Hf2CrMn2Fe in C2/m
functional: r²SCAN
remark: doubtful
net moment: 0.65 μB/atom

Cu2ZnSiS2Te2 in C2, biaxially strained by -1.5% in the (001) plane
functional: vdW-DF-cx
energy relative to the unstrained cell: 3.100 meV/atom
mean in-plane stress, positive in tension: -1.460 GPa

LaRu2GeP in I4mm, biaxially strained by -1% in the (001) plane
functional: SevenNet-0 (machine-learned potential)
lowest optical phonon at the zone centre (negative if imaginary): 64.47 cm⁻¹

YPdP in F-43m
functional: LDA
remark: doubtful
mean electron mass: 0.40 m_e

A15 Mo3Sn in Pm-3n, -3% biaxial (001) strain at constant perpendicular cell length
functional: HISS
lowest optical phonon at the zone centre (negative if imaginary): 120.4 cm⁻¹

GaAl6As7 in I-4m2
functional: PBEsol
hole mass (harmonic mean over directions): 0.214 m_e
shear modulus (Hill average): 40.08 GPa
Young's modulus (Hill average): 101.4 GPa
elastic constant C11: 133.3 GPa
elastic constant C12: 28.82 GPa

B1 CaTe, biaxially strained by +4.5% in the (110) plane
functional: WC
theoretical band gap: 1.38 eV
experimental value: unstrained CaTe (Fm-3m): optical gap 4.1 eV

LiBaSeH in P4/nmm
functional: PBEsol
theoretical band gap: 1.84 eV

NbVW2 in Fm-3m
functional: PET-OMAD-S (machine-learned potential)
bulk modulus: 225 GPa

Ru3Ni2 in Cmmm
functional: PET-OMat-S (machine-learned potential)
volume: 12.7 Å³/atom

HfTiNbSn in P4mm
functional: PBEsol
volume: 18.9 Å³/atom

delafossite AgAlO2 in R-3m
functional: LDA
lowest optical phonon at the zone centre (negative if imaginary): 104.3 cm⁻¹
mean electronic relative permittivity: 5.984
long-wavelength refractive index (mean over directions): 2.446
birefringence (extraordinary less ordinary index): -0.227

Zn4S2SeTe in I-4
functional: PBEsol
remark: without LO-TO splitting
top optical phonon: 306 cm-1

Sc2AsO2 in I4/mmm
functional: SevenNet-l3i5 (machine-learned potential)
lowest optical phonon at the zone centre (negative if imaginary): -64.37 cm⁻¹

La4Co3IrGe4 in I-42m
functional: PBEsol
bulk modulus: 69 GPa

Cs2AuAlH6 in Cm, at the lattice parameters of Cs2AuGaH6
functional: r²SCAN
remark: without LO-TO splitting
top optical phonon: 2086 cm-1